- InPS4 (I-4, No. 82): r2SCAN0 formation energy -0.54 eV per atom
- rhombohedral bismuth telluride: OFR2, Reuss's bound, as under hydrostatic pressure bulk modulus 19 GPa [experimental value: bulk modulus = 28.1 GPa (powder, equation-of-state fit below 3.2 GPa)]
- KYbSiS4 (P21, No. 4): vdW-DF2 spin moment of Yb 0.54 μB
- NbS2Cl2 (C2/m, No. 12): r2SCAN+D3 volume 21.6 Å³ per atom [experimental value: volume = 21.75 Å³/atom (diffraction)]
- sodium metasilicate (Cmc21, No. 36): r2SCANh calculated least direct gap 5.84 eV
- tetragonal dimolybdenum nitride: revPBE volume 12.2 Å³ per atom [experimental value: volume = 11.76 Å³/atom (diffraction)]
- K3CdB5O10 (P21/c, No. 14): optB86b-vdW calculated band gap 3.92 eV
- 3R-silver indium oxide: rev-vdW-DF2 volume 15.0 Å³ per atom [experimental value: volume = 14.63 Å³/atom (diffraction)]